When GdRu3B2 [P6/mmm] is calculated with DFT (r2SCAN), the volume per atom is 13.2 Å³/atom. In the lab, it shows a volume of 13.17 Å³/atom (diffraction).
When PbMgMn2O6 [R-3] is calculated with r2SCAN+rVV10, the volume per atom is 12.1 Å³/atom.
We ran r2SCAN+rVV10 on AcSn2Br7 [Pmn21] and found that its volume per atom is 32.8 Å³/atom.
We ran DFT (r2SCAN) on Sr2LuAsO6 [C2/m] and found that its volume per atom is 12.6 Å³/atom.
We ran hybrid DFT (HSE06) on chalcopyrite-type ZnSiP2 and found that its volume per atom is 19.1 Å³/atom.
When SrPt3B [Fd-3m] (no spin) is calculated with DFT (r2SCAN), the volume per atom is 18.8 Å³/atom.
We ran r2SCAN+rVV10 on B4C [Cm] and found that its volume per atom is 7.2 Å³/atom.
When Mn3SiC [R-3m] is calculated with DFT (r2SCAN), the volume per atom is 12.1 Å³/atom.